## trigonal Ge2As2Te5 [P-3m1]
hybrid DFT (HSE06) results
calculated maximum gap around the Fermi energy: 0.475 eV
calculated energy gap between occupied and unoccupied states: 0.475 eV

## β-TiAl2O5
GW (G0W0 from r2SCAN) results
calculated maximum gap around the Fermi energy: 5.670 eV
calculated energy gap between occupied and unoccupied states: 5.670 eV

## LiScI4 [C2/m], Te substituting for I (next to 1 Li and 2 Sc), 1 in 24
rVV10 results
calculated maximum gap around the Fermi energy: 0.903 eV
calculated energy gap between occupied and unoccupied states: 0.247 eV

## 4H-SiC, sulfur substituting for carbon (S(C)) (site 1 of 2), 1 out of 16
GW (G0W0 from r2SCAN) results
calculated maximum gap around the Fermi energy: 1.009 eV
calculated energy gap between occupied and unoccupied states: 1.009 eV
lab value: undoped SiC (4H, P63mc): band gap 3.23 eV (300 K)

## wurtzite ZnS [P63mc], molybdenum substituting for zinc (Mo(Zn)), 1 out of 18
DFT (PBEsol) results
calculated maximum gap around the Fermi energy: 1.838 eV
calculated energy gap between occupied and unoccupied states: 0.271 eV
lab value: undoped ZnS (2H, P63mc): band gap 3.91 eV (2 K, gap at Gamma)

## InGa3Al4P8 [R3m], neutral Ga-on-Al antisite (site 2 of 4), 48-atom cell
hybrid DFT (HSE06) results
calculated maximum gap around the Fermi energy: 1.893 eV
calculated energy gap between occupied and unoccupied states: 1.893 eV

## monoclinic GaCaLiN2 [P21/c], cobalt substituting for lithium (Co(Li)), 12.5% Co doping
r2SCAN+rVV10 results
calculated maximum gap around the Fermi energy: 1.120 eV
calculated energy gap between occupied and unoccupied states: 1.120 eV

## BeAg2SiS4 [I-4], In substituting for Si, 1 in 5
r2SCAN+SOC results
calculated maximum gap around the Fermi energy: 2.499 eV
calculated energy gap between occupied and unoccupied states: 0.000 eV

## orthorhombic PtFeTi2Sb2 [Fdd2], arsenic substituting for antimony (As(Sb)), 1 out of 8
vdW-DF-C09 results
calculated maximum gap around the Fermi energy: 0.813 eV
calculated energy gap between occupied and unoccupied states: 0.813 eV

## tetragonal BaNa2SiSe4 [I-42m], neutral missing sodium atom (v(Na)), periodic cell with 32 atoms
hybrid DFT (HSE06) results
calculated maximum gap around the Fermi energy: 3.005 eV
calculated energy gap between occupied and unoccupied states: 0.000 eV

## PtS2, nanosheet
hybrid DFT (HSE06) results
calculated maximum gap around the Fermi energy: 2.734 eV
calculated energy gap between occupied and unoccupied states: 2.734 eV

## monoclinic AlBa2LiS4 [P21/m]
r2SCAN+D3(BJ)-ATM results
calculated maximum gap around the Fermi energy: 2.642 eV
calculated energy gap between occupied and unoccupied states: 2.642 eV

## tarbuttite (HZn2PO5), antimony substituting for zinc (Sb(Zn)) (site 2 of 2), 12.5% Sb doping
HSE06@PBE results
calculated maximum gap around the Fermi energy: 2.344 eV
calculated energy gap between occupied and unoccupied states: 1.795 eV
cell spin magnetic moment: 1 Bohr magnetons
largest local magnetic moment (spin contribution): 0.322 Bohr magnetons

## orthorhombic Si6C5Ge [C222], phosphorus substituting for carbon (P(C)) (site 3 of 3), 1 out of 20
hybrid DFT (HSE06) results
calculated maximum gap around the Fermi energy: 0.666 eV
calculated energy gap between occupied and unoccupied states: 0.000 eV

## antiferrodistortive TiSrO3, lutetium substituting for titanium (Lu(Ti)), 1 out of 8
TPSSh results
calculated maximum gap around the Fermi energy: 2.657 eV
calculated energy gap between occupied and unoccupied states: 0.000 eV
largest local magnetic moment (spin contribution): 0.077 Bohr magnetons
lab value: undoped TiSrO3 (perovskite, I4/mcm): band gap 3.26 eV (single crystal, 3 K, optical absorption)

## orthorhombic NaKC2 [Pnma], cesium substituting for potassium (Cs(K)), 1 out of 8
revPBE0 results
calculated maximum gap around the Fermi energy: 6.131 eV
calculated energy gap between occupied and unoccupied states: 6.131 eV